DFT results

Q: What does DFT-PBEsol give for Cr₈Pt in I4/mmm, tetragonal?
A: The compression modulus is 273 GPa.

Task: estimate the DFT (LDA) result for HgGa2Te2Se2 in P1.
Answer: conduction-band effective mass 0.08 m_0

Q: What does r2SCAN+D4 give for C₁₃H₆S₁₂ in P1̄, triclinic?
A: The V/N is 15.2 Å^3/atom.
As measured, it has a volume of 15.35 Å³/atom (150 K, diffraction).

Task: estimate the DFT-r2SCAN result for InAl₅SbAs₅ in Pmm2, orthorhombic.
Answer: crystallographic density Dx 4.177 g/cm³, mean nearest-neighbour (NN) spacing 2.500 Å, a-axis lattice constant 4.113 Å, b-axis lattice constant 4.126 Å, c lattice constant 17.48 Å and average nearest-neighbor distance at the 4-coordinate Sb site 2.683 Å